First-principles data

revTPSS predicts that MoN in P-6m2 (on the lattice of TaN) has a theoretical band gap of 0.0 eV. Measurements on unstrained MoN (P63mc) find a band gap of 0 eV (a metal, no gap). PET-MAD-S 1.6 (machine-learned potential) gives TiVSi2 in Pmmm (remark: without LO-TO splitting) a highest zone-center phonon frequency of 442 cm-1. HSEsol gives Rb2MnF6 in Fm-3m (-1.6% biaxial strain in the (111) plane) a net magnetic moment of 0.3 μB/atom. PET-OMat-S (machine-learned potential) predicts that GaInAsBi in Pmm2 has a lowest optical phonon at the zone centre (negative if imaginary) of 37.70 cm⁻¹. DFT-LDA predicts that eta2-AlCu in C2/m (-1.2% biaxial strain in the (001) plane) has a density of states within about 0.2 eV of the Fermi level of 0.196 states/eV per atom, an energy relative to the unstrained cell of 3.403 meV/atom and a mean in-plane stress, positive in tension of -3.301 GPa. DFT (PBEsol) gives Ta2O5 in Cmmm a lowest optical phonon at the zone centre (negative if imaginary) of 10.16 cm⁻¹, a mean electronic relative permittivity of 5.492 and a long-wavelength refractive index (mean over directions) of 2.344. Experimentally, Ta2O5 (phase not stated) has an electronic permittivity of 4.8 and a refractive index of 2.28 (at 400 nm). MACE-MPA-0 (machine-learned potential) gives MgIr2O4 in Fd-3m a shear modulus (Hill average) of 4.70 GPa, a Young's modulus (Hill average) of 13.94 GPa, an elastic constant C11 of 149.7 GPa, an elastic constant C12 of 130.8 GPa and an elastic constant C44 of 2.82 GPa. SevenNet-0 (machine-learned potential) predicts that Y2OSeTe in R3m (remark: doubtful: it includes the strain energy of another functional's geometry) has a formation energy of -2.2 eV/atom. DFT-LDA predicts that ordered In0.5Al0.5ScO3 in R3 (+1.5% biaxial strain in the (0001) plane, other dimensions held) has an energy relative to the unstrained cell of 7.601 meV/atom and a mean in-plane stress, positive in tension of 7.393 GPa. DFT (PBE) predicts that GeSiN2O in Cm (+3% uniaxial strain along [010]) has a mean electron effective mass of 0.45 m_e. r2SCAN+SOC gives AuGa3 in Pm-3n (at 5 GPa) (remark: doubtful) a density of states within about 0.2 eV of the Fermi level of 0.372 states/eV per atom. PET-OMAD-S (machine-learned potential) gives Pt2Mo-type VNi2 in Immm (-1.5% biaxial strain in the (010) plane) a volume of 11 Å³/atom. In experiments on unstrained VNi2 (Immm), the volume is 11.57 Å³/atom (diffraction). DFT (PBE) predicts that ordered Ta0.25Nb0.75Bi in Pmm2 has a density of states within about 0.2 eV of the Fermi level of 0.305 states/eV per atom. MACE-MPA-0 (machine-learned potential) gives ordered In0.5Ga0.5As0.5Sb0.5 in R3m (+1.2% biaxial strain in the (0001) plane) a volume of 31 Å³/atom. DFT (PBEsol) predicts that WVS2Se2 in P3m1 has a net magnetic moment of 0.1 μB/atom. DFT-LDA predicts that cubic TiH2 (-1.2% uniaxial strain along [111]) has a volume of 7 Å³/atom. Experimentally, unstrained TiH2 (Fm-3m) has a volume of 7.25 Å³/atom (diffraction).